First-principles data

At the rSCAN level, trigonal Sr2CN2H2 (P-3m1) shows an average volume per atom of 16.9 Å³/atom.
At the DFT-PBEsol level, hexagonal CaPdP (P63/mmc) (under biaxial strain of +1% in the (10-10) plane) shows an average volume per atom of 19.7 Å³/atom.
According to DFT-r2SCAN, orthorhombic IrCuO4 (Cmmm) has an average volume per atom of 10.2 Å³/atom.
At the DFT-r2SCAN level, monoclinic In5P3As2 (C2) shows an average volume per atom of 26.8 Å³/atom.
According to WC, orthorhombic caesium cyanide (Pmmn) has an average volume per atom of 30.5 Å³/atom.
According to DFT-HSE06, orthorhombic Ba2VO3H (Immm) has an average volume per atom of 14.8 Å³/atom.
At the EAM (force field) level, Ag4Au4Al (Cm) (-2% biaxial strain in the (001) plane) shows an average volume per atom of 16.6 Å³/atom.
According to WC, tetragonal Au2CdSiSe4 (I-42m) has an average volume per atom of 25.0 Å³/atom.
According to PET-OMAD-S (machine-learned potential), orthorhombic Ag2MgSiS4 (Pmn21) has an average volume per atom of 21.0 Å³/atom.
According to MACE-MPA-0 (machine-learned potential), orthorhombic RhPt3 (Pmmn) has an average volume per atom of 15.5 Å³/atom.
According to DFT-PBEsol, tetragonal Cd4Sb2S (I4/mmm) has an average volume per atom of 27.0 Å³/atom.
According to rev-vdW-DF2, trigonal CaAl2SnO6 (P-3m1) has an average volume per atom of 11.5 Å³/atom.
At the DFT-HSE06 level, rhombohedral CsLuS2 (R-3m) shows an average volume per atom of 28.0 Å³/atom.
At the PET-MAD-S 1.6 (machine-learned potential) level, NiCo2S4 (Fd-3m) shows an average volume per atom of 14.3 Å³/atom.
At the DFT-r2SCAN level, orthorhombic Cd2LuPt (Cmcm) shows an average volume per atom of 21.1 Å³/atom.
At the r²SCAN+rVV10 level, trigonal TaSnSSe3 (P3m1) shows an average volume per atom of 23.6 Å³/atom.
At the DFT-r2SCAN level, Ta7Cr (C2/m) shows an average volume per atom of 17.3 Å³/atom.
At the DFT (LDA) level, cubic niobium(II) oxide (Pm-3m) ([111] axis strained uniaxially by +1.5%) shows an average volume per atom of 12.0 Å³/atom. As measured, unstrained NbO (Pm-3m) has a volume of 12.44 Å³/atom (diffraction).
According to DFT-r2SCAN, tetragonal MgHf3Pt2 (P4/mmm) has an average volume per atom of 18.7 Å³/atom.
According to rVV10, monoclinic Mn8Te3Se5 (Cm) (remark: not the ground state) has an average volume per atom of 22.3 Å³/atom.
According to DFT-PBEsol, tetragonal Au2SnSb (P4/mmm) has an average volume per atom of 22.6 Å³/atom.
According to r²SCAN+D3(BJ), hexagonal titanium(IV) selenide (P63mc) (under biaxial strain of -1.6% in the (0001) plane) has an average volume per atom of 21.7 Å³/atom. Experiment gives unstrained TiSe2 (P-3m1) a volume of 21.60 Å³/atom (diffraction).
According to DFT-PBEsol, rhombohedral Sc4C3P (R-3m) has an average volume per atom of 13.8 Å³/atom.
At the DFT-PBEsol level, trigonal Pb2Ge3C (P3m1) shows an average volume per atom of 24.1 Å³/atom.